{"compound": "tetragonal HfO4Sn", "space_group": "I-4m2", "system": "V_{Sn}^{0} center, cell size N_atoms = 30", "method": "PBEsol", "theoretical widest gap near the Fermi level [eV]": 2.680, "theoretical gap between filled and empty levels [eV]": 0.321}
{"compound": "orthorhombic FeNb2PtSn2", "space_group": "Fdd2", "system": "P_{Sn} center, 1 in every 8 substituted", "method": "HSE06", "theoretical widest gap near the Fermi level [eV]": 0.985, "theoretical gap between filled and empty levels [eV]": 0.000}
{"compound": "CaTi2O4-type Al2MgO4", "system": "Mo_{Mg} center, 1 in every 6 substituted", "method": "PBEsol", "theoretical widest gap near the Fermi level [eV]": 2.763, "theoretical gap between filled and empty levels [eV]": 0.739}
{"compound": "Rb2PdSSe", "space_group": "Imm2", "system": "neutral Rb vacancy, 35-atom cell", "method": "r2SCAN+D3(BJ)", "theoretical widest gap near the Fermi level [eV]": 1.255, "theoretical gap between filled and empty levels [eV]": 0.000}
{"compound": "Ba2HfS4", "space_group": "P21/m", "system": "P substituting for S (site 1 of 3), 1 in 16", "method": "HSE06", "theoretical widest gap near the Fermi level [eV]": 1.564, "theoretical gap between filled and empty levels [eV]": 1.281, "net spin moment of the cell [μB]": 1, "largest spin moment on one atom [μB]": 0.483}
{"compound": "monoclinic O9Sc4Y2", "space_group": "Cm", "system": "S_{O} center (site 7 of 9), S doping level: 5.56%", "method": "HSE06", "theoretical widest gap near the Fermi level [eV]": 4.611, "theoretical gap between filled and empty levels [eV]": 4.611}
{"compound": "monoclinic BaCoO5Ru", "space_group": "C2/c", "system": "V_{O}^{0} center (site 1 of 3), cell size N_atoms = 32", "method": "HSE06", "remark": "doubtful", "theoretical widest gap near the Fermi level [eV]": 1.175, "theoretical gap between filled and empty levels [eV]": 1.175, "net spin moment of the cell [μB]": 4, "largest spin moment on one atom [μB]": 2.951}
{"compound": "trigonal Al3Ga2N6Sc", "space_group": "P3m1", "system": "Ga_{Al}^{0} center (site 1 of 3), cell size N_atoms = 36", "method": "HSE06", "theoretical widest gap near the Fermi level [eV]": 4.018, "theoretical gap between filled and empty levels [eV]": 4.018}
{"compound": "Chevrel-phase Mo3S4", "system": "Mn_{Mo} center, 1 in every 12 substituted", "method": "r2SCAN+rVV10", "theoretical widest gap near the Fermi level [eV]": 0.545, "theoretical gap between filled and empty levels [eV]": 0.000, "experiment": "undoped Mo3S4 (Mo6PbS8 type, R-3): band gap 0 eV (a metal, no gap)"}
{"compound": "YInGeS4", "space_group": "P21", "system": "neutral Y-on-In antisite, 28-atom cell", "method": "SCAN+rVV10", "theoretical widest gap near the Fermi level [eV]": 1.361, "theoretical gap between filled and empty levels [eV]": 1.361}
{"compound": "orthorhombic Pb7SSe4Te2", "space_group": "Fmm2", "method": "r2SCAN+rVV10", "theoretical widest gap near the Fermi level [eV]": 0.521, "theoretical gap between filled and empty levels [eV]": 0.521}
{"compound": "orthorhombic GeS2", "space_group": "Fdd2", "system": "Ir_{Ge} center (site 1 of 2), Ir doping level: 8.33%", "method": "B3LYP", "theoretical widest gap near the Fermi level [eV]": 1.829, "theoretical gap between filled and empty levels [eV]": 1.829, "net spin moment of the cell [μB]": 1, "largest spin moment on one atom [μB]": 0.448, "experiment": "undoped GeS2 (amorphous): optical gap 3.15 eV"}
{"compound": "beta-H3KSi", "space_group": "Pnma", "system": "V_{Si}^{0} center, cell size N_atoms = 40", "method": "GW (G0W0 from r2SCAN)", "theoretical widest gap near the Fermi level [eV]": 3.406, "theoretical gap between filled and empty levels [eV]": 3.406}
{"compound": "monoclinic Na2O13Ti6", "space_group": "C2/m", "system": "V_{O}^{0} center (site 2 of 7), cell size N_atoms = 42", "method": "vdW-DF2", "remark": "doubtful: the moment doesn't fit the electron count, so bands are partly filled on this k-mesh", "theoretical widest gap near the Fermi level [eV]": 2.850, "theoretical gap between filled and empty levels [eV]": 0.000, "experiment": "undoped Na2O13Ti6 (C2/m): band gap 3.5 eV (powder)"}
{"compound": "monoclinic K2Se4SrTh", "space_group": "P2/m", "method": "HSE06", "theoretical widest gap near the Fermi level [eV]": 2.813, "theoretical gap between filled and empty levels [eV]": 2.813}
{"compound": "HfGeSi2O8", "space_group": "Cmm2", "system": "N substituting for O (next to 1 Ge, 1 Hf and 1 Si), 1 in 16", "method": "GW (G0W0 from r2SCAN)", "theoretical widest gap near the Fermi level [eV]": 2.574, "theoretical gap between filled and empty levels [eV]": 2.574}
{"compound": "Cd2SSe", "space_group": "I-42d", "system": "neutral He interstitial, 40-atom cell", "method": "HSE06", "theoretical widest gap near the Fermi level [eV]": 1.801, "theoretical gap between filled and empty levels [eV]": 1.801}
{"compound": "monoclinic AgAuS4", "space_group": "P2/c", "system": "P_{S} center (site 1 of 2), 1 in every 16 substituted", "method": "HSE06", "theoretical widest gap near the Fermi level [eV]": 0.369, "theoretical gap between filled and empty levels [eV]": 0.000}
{"compound": "K2BeGeTe4", "space_group": "I-4", "method": "PBEsol", "theoretical widest gap near the Fermi level [eV]": 0.869, "theoretical gap between filled and empty levels [eV]": 0.869}
{"compound": "BaMg2MnSe4", "space_group": "P21/m", "method": "r2SCAN", "theoretical widest gap near the Fermi level [eV]": 1.754, "theoretical gap between filled and empty levels [eV]": 1.754}
{"compound": "rhombohedral Ba6Ni5O15", "space_group": "R32", "system": "Co_{Ni} center (site 2 of 3), 1 in every 5 substituted", "method": "HSE06", "remark": "doubtful", "theoretical widest gap near the Fermi level [eV]": 1.726}
{"compound": "Sc4InGaN6", "space_group": "Pmm2", "system": "neutral N vacancy (site 5 of 6), 24-atom cell", "method": "r2SCAN", "theoretical widest gap near the Fermi level [eV]": 0.480, "theoretical gap between filled and empty levels [eV]": 0.000}
{"compound": "trigonal AlAs3Ga3P", "space_group": "P3m1", "method": "HSE06", "theoretical widest gap near the Fermi level [eV]": 1.696, "theoretical gap between filled and empty levels [eV]": 1.696}
{"compound": "MoO3-II", "space_group": "P21/m", "system": "Pt_{Mo} center, Pt doping level: 12.5%", "method": "HSE06", "theoretical widest gap near the Fermi level [eV]": 1.395, "theoretical gap between filled and empty levels [eV]": 1.395, "net spin moment of the cell [μB]": 2, "largest spin moment on one atom [μB]": 1.006, "experiment": "undoped MoO3 (Pnma): band gap 2.9 eV (crystalline)"}
{"compound": "BaScAsO5", "space_group": "C2/c", "system": "neutral As vacancy, 32-atom cell", "method": "HSEsol", "theoretical widest gap near the Fermi level [eV]": 3.457, "theoretical gap between filled and empty levels [eV]": 1.261, "net spin moment of the cell [μB]": 1, "largest spin moment on one atom [μB]": 0.440}
{"compound": "rhombohedral Ba3O9Y4", "space_group": "R3", "method": "GW (G0W0 from r2SCAN)", "theoretical widest gap near the Fermi level [eV]": 4.547, "theoretical gap between filled and empty levels [eV]": 4.547, "experiment": "band gap 5.59 eV (powder, diffuse reflectance)"}
{"compound": "rhombohedral BiLa3O6", "space_group": "R-3", "system": "Lu_{La} center, 1 in every 12 substituted", "method": "r2SCAN", "theoretical widest gap near the Fermi level [eV]": 3.065, "theoretical gap between filled and empty levels [eV]": 3.065}
{"compound": "orthorhombic Al2NP", "space_group": "Pmn21", "system": "H_{i}^{0} center, cell size N_atoms = 32", "method": "HSE06", "remark": "doubtful", "theoretical widest gap near the Fermi level [eV]": 0.690, "net spin moment of the cell [μB]": 0.500, "largest spin moment on one atom [μB]": 0.110}
{"compound": "orthorhombic Al4AsP3", "space_group": "Amm2", "system": "V_{As}^{0} center, cell size N_atoms = 32", "method": "HSE06", "theoretical widest gap near the Fermi level [eV]": 1.154, "net spin moment of the cell [μB]": 1, "largest spin moment on one atom [μB]": 0.078}
{"compound": "rhombohedral Cd5MgS2Se4", "space_group": "R3", "system": "Zn_{Cd} center (next to 1 S and 3 Se), 1 in every 10 substituted", "method": "mTASK", "theoretical widest gap near the Fermi level [eV]": 2.950, "theoretical gap between filled and empty levels [eV]": 2.950}
{"compound": "tetragonal GeMgP2", "space_group": "P-4m2", "method": "MS0", "theoretical widest gap near the Fermi level [eV]": 0.859, "theoretical gap between filled and empty levels [eV]": 0.859, "experiment": "GeMgP2 (sphalerite, F-43m): band gap 2.0 eV"}
{"compound": "rhombohedral O3Te", "space_group": "R-3c", "system": "Re_{Te} center, 1 in every 8 substituted", "method": "r2SCAN", "theoretical widest gap near the Fermi level [eV]": 2.139, "theoretical gap between filled and empty levels [eV]": 0.000, "experiment": "undoped O3Te (R-3c): optical gap 3.1 eV (at an unstated temperature, by diffuse reflectance)"}